We ran DFT (PBEsol) on CaFeBiHfO₆ (R3) (remark: not the ground state) and found that its volume per atom is 13 Å³/atom.
We ran DFT (PBEsol) on Cu3Au-type MnNi₃ (-2% axial strain in the [001] direction) (remark: without LO-TO splitting) and found that its highest optical phonon frequency at Γ is 308 cm⁻¹.
We ran DFT (PBEsol) on Ti4Ni3PtGe4 (P-43m) and found that its hole conductivity effective mass (directional harmonic mean) is 0.787 mₑ, its arithmetic mean of the Voigt and Reuss shear moduli is 81.10 GPa, its polycrystalline Young's modulus (Hill) is 208.3 GPa, its maximum zone-centre phonon frequency ω_max of the modelled cell is 311.4 cm⁻¹, its TiPtGe–TiNiGe mixing energy (F4̄3m endmembers as reference) is 18.04 meV atom⁻¹ and its Hill-averaged Poisson ratio is 0.284.
We ran DFT (PBEsol) on B₂Al₃N₃P₂ (R3m) (remark: without LO-TO splitting) and found that its highest optical phonon frequency at Γ is 917 cm⁻¹.
We ran PET-MAD-S 1.6 (machine-learned potential) on KSe (dipotassium diselenide) (Immm) and found that its volume per atom is 37 Å³/atom.
When HfTaNbAl₉ (Fmm2) is calculated with r2SCAN meta-GGA, the volume per atom is 16 Å³/atom.
When HfAlSe (P4/nmm) (keeping the HfGaSe lattice) is calculated with HSEsol+SOC, the theoretical band-gap energy is 0.0 eV.
We ran HSE06 hybrid DFT on YAgNi (Imma) (remark: doubtful: it relaxed to a cell whose proportions differ from the given one's by over 8%) and found that its theoretical band-gap energy is 0.0 eV.
We ran GAM on TaPd₅ (Cmmm) and found that its volume per atom is 16 Å³/atom.
When YScAl₄ (F4̄3m) is calculated with MACE-MPA-0 (machine-learned potential), the arithmetic mean of the Voigt and Reuss shear moduli is 60.63 GPa, the polycrystalline Young's modulus (Hill) is 146.8 GPa, the c11 is 171.3 GPa, the c12 is 41.05 GPa, the c44 is 57.80 GPa and the Hill-averaged Poisson ratio is 0.210.
When Mn₃Mo (Immm) ((001) in-plane biaxial strain of -0.8%) is calculated with optB86b-vdW, the mean density of states in a window of roughly ±0.2 eV centred on E_F is 1.387 states/eV per atom, the mean Fermi velocity ⟨v_F⟩ is 2.452 10⁵ m/s, the spin polarisation near the Fermi level is 45.21 % and the largest local magnetic moment (spin contribution) is 1.499 μ_B.
When Ca₂ScTaO₆ (P4/mmm) is calculated with SOGGA, the formation energy is -3.1 eV per atom.
We ran optB88-vdW on In₄AlP₅ (R3m) and found that its theoretical direct gap E_g,dir is 0.815 eV. Experimentally, Al0.2In0.8P (P63mc) has a band gap of 1.8 eV (nanostructure, 300 K, broad cathodoluminescence peak assigned to the shell).
When V₆WSi (Pm3̄) is calculated with GAM, the formation energy is -0.3 eV per atom.
When KC₂N₂Br (C2/m) is calculated with r2SCAN meta-GGA, the B_0 is 13 GPa.
When Co₄ZrTaSi₄ (Cmmm) (+1.6% biaxial strain in (001), no Poisson relaxation) is calculated with DFT (PBEsol), the mean density of states in a window of roughly ±0.2 eV centred on E_F is 0.486 states/eV per atom, the elastic strain energy is 10.36 meV atom⁻¹ and the mean in-plane normal stress in the tension-positive convention is 7.817 GPa.